half-Heusler magnesium silver antimonide / DFT (PBEsol) / lattice constant a: 6.471 Å / density: 6.224 g/cm³ / mean distance to the nearest neighbour: 2.802 Å
rock-salt ScN [Fm-3m] / DFT (PBEsol) / lattice constant a: 4.465 Å / density: 4.401 g/cm³ / mean distance to the nearest neighbour: 2.232 Å / mean distance from Sc to its 6 nearest neighbours: 2.232 Å [lab value: a = 4.502 Å (rocksalt), density = 4.21 g/cm³ (B1)]
delafossite CuInO2 [R-3m] / DFT (PBEsol) / lattice constant a: 3.310 Å / lattice constant c: 17.31 Å / density: 6.381 g/cm³ / mean distance to the nearest neighbour: 1.915 Å / mean distance from In to its 6 nearest neighbours: 2.185 Å [lab value: a = 3.292, c = 17.388 Å (delafossite)]
tetragonal TlInSe2 [I4/mcm] / r2SCAN meta-GGA / lattice constant a: 8.178 Å / lattice constant c: 6.905 Å / density: 6.863 g/cm³ / mean distance to the nearest neighbour: 2.831 Å [lab value: a = 8.075 Å, density = 7.18 g/cm³ (tetragonal, single crystal, 293 K)]
ScGaN2 [P3m1], +1% biaxial strain in the (0001) plane / DFT (PBEsol) / lattice constant a: 3.392 Å / lattice constant c: 5.154 Å / density: 4.614 g/cm³ / mean distance to the nearest neighbour: 1.989 Å / shortest distance from Ga to its first shell of neighbours: 1.947 Å / longest distance from Ga to its first shell of neighbours: 2.024 Å
hcp zinc [No. 194], at 4 GPa / DFT (PBEsol) / lattice constant a: 2.565 Å / lattice constant c: 4.818 Å / density: 7.912 g/cm³ / mean distance to the nearest neighbour: 2.565 Å / shortest distance from Zn to its first shell of neighbours: 2.565 Å / longest distance from Zn to its first shell of neighbours: 2.828 Å [lab value: Zn (distorted hcp, P63/mmc) at ambient pressure: density = 7.14 g/cm³ (298 K); Zn (hcp, P63/mmc) at ambient pressure: a = 2.66, c = 4.95 Å]
HfSiC2 [R3m], +2.4% biaxial strain in the (0001) plane / r2SCAN meta-GGA / lattice constant a: 3.378 Å / lattice constant c: 16.47 Å / density: 7.057 g/cm³ / mean distance to the nearest neighbour: 1.979 Å / shortest distance from Hf to its first shell of neighbours: 2.116 Å / longest distance from Hf to its first shell of neighbours: 2.200 Å
zircon-type lutetium orthovanadate [No. 141] / r2SCAN meta-GGA / lattice constant a: 7.033 Å / lattice constant c: 6.230 Å / density: 6.248 g/cm³ / mean distance to the nearest neighbour: 1.800 Å [lab value: a = 7.024, c = 6.229 Å (single crystal, 296 K, single-crystal XRD), density = 6.266 g/cm³ (zircon-type, single crystal, 296 K, X-ray density, single-crystal X-ray diffraction)]
rock-salt TiC [Fm-3m] / DFT (PBEsol) / lattice constant a: 4.293 Å / density: 5.026 g/cm³ / mean distance to the nearest neighbour: 2.147 Å / mean distance from C to its 6 nearest neighbours: 2.147 Å [lab value: a = 4.329 Å (fcc), density = 4.95 g/cm³]
rhodium aluminide (RhAl) [No. 166] / DFT (PBEsol) / lattice constant a: 4.203 Å / lattice constant c: 5.152 Å / density: 8.211 g/cm³ / mean distance to the nearest neighbour: 2.574 Å / mean distance from Rh to its 8 nearest neighbours: 2.574 Å [lab value: RhAl (Pm-3m): density = 8.1 g/cm³ (X-ray)]
fluorite-type LuH2 [Fm-3m], at 2 GPa / DFT (PBEsol) / lattice constant a: 4.926 Å / density: 9.836 g/cm³ / mean distance to the nearest neighbour: 2.133 Å / shortest distance from Lu to its first shell of neighbours: 2.133 Å / longest distance from Lu to its first shell of neighbours: 2.133 Å / change in volume: -1.934 % [lab value: LuH2 (cubic fluorite, Fm-3m) at ambient pressure: a = 5.032 Å (powder XRD); LuH2 (fluorite, Fm-3m) at ambient pressure: density = 9.22 g/cm³]
Li2AgIn [No. 216] / DFT (PBEsol) / lattice constant a: 6.458 Å / density: 5.835 g/cm³ / mean distance to the nearest neighbour: 2.796 Å [lab value: a = 6.58 Å (X-ray powder diffraction)]
3R-copper aluminum oxide, at 4 GPa / DFT (PBEsol) / lattice constant a: 2.824 Å / lattice constant c: 16.87 Å / density: 5.238 g/cm³ / mean distance to the nearest neighbour: 1.858 Å / shortest distance from Cu to its first shell of neighbours: 1.846 Å / longest distance from Cu to its first shell of neighbours: 1.846 Å [lab value: CuAlO2 (R-3m) at ambient pressure: a = 2.856, c = 16.94 Å (295 K, powder X-ray diffraction); CuAlO2 (rhombohedral, R-3m) at ambient pressure: density = 5.104 g/cm³ (X-ray)]
alpha-quartz SiO2 [P3121], -0.5% biaxial strain in the (0001) plane / DFT (PBEsol) / lattice constant a: 4.934 Å / lattice constant c: 5.459 Å / density: 2.601 g/cm³ / mean distance to the nearest neighbour: 1.621 Å / shortest distance from O to its first shell of neighbours: 1.621 Å / longest distance from O to its first shell of neighbours: 1.625 Å [lab value: unstrained SiO2 (α-quartz, P3221): a = 4.914, c = 5.405 Å; unstrained SiO2 (β-quartz (low-temperature form, trigonal), P3121): density = 2.65 g/cm³ (293 K)]
RbO3Br [No. 160], +0.5% biaxial strain in the (0001) plane / r2SCAN meta-GGA / lattice constant a: 6.227 Å / lattice constant c: 8.023 Å / density: 3.946 g/cm³ / mean distance to the nearest neighbour: 1.951 Å / shortest distance from Rb to its first shell of neighbours: 3.063 Å / longest distance from Rb to its first shell of neighbours: 3.154 Å [lab value: unstrained RbO3Br (R3m): a = 6.218, c = 8.099 Å (298 K, X-ray powder diffraction)]
MoPt2-type VPt2 [No. 71] / DFT (PBEsol) / lattice constant a: 2.708 Å / lattice constant b: 3.781 Å / lattice constant c: 8.301 Å / density: 17.24 g/cm³ / mean distance to the nearest neighbour: 2.673 Å [lab value: a = 2.73, b = 3.8, c = 8.323 Å (diffraction, on the paper's own axes)]